| Formula | Symmetry | Case | Functional | Remark | Result | measured |
|---|---|---|---|---|---|---|
| BeSO4 | I-4 | - | DFT (PBEsol) | without LO-TO splitting | highest zone-center phonon 1114 cm⁻¹ | - |
| pyrochlore Lu2Ti2O7 | Fd-3m | at 1.5 GPa | HSEsol | - | calculated band gap 4.26 eV | - |
| indium gallium zinc oxide (InGaZnO₄) | Imma, no. 74 | - | HSE06 hybrid DFT | - | calculated smallest direct gap 3.388 eV | InGaZnO4 (R-3m): band gap 3.27 eV (powder, optical gap) |
| InScS₂ | R3m, no. 160 | (0001) in-plane biaxial strain of -3.6%, no out-of-plane cell relaxation | PET-OMAD-S (machine-learned potential) | - | energy relative to the unstrained cell 21.00 meV/atom; mean in-plane stress, positive in tension -4.704 GPa | - |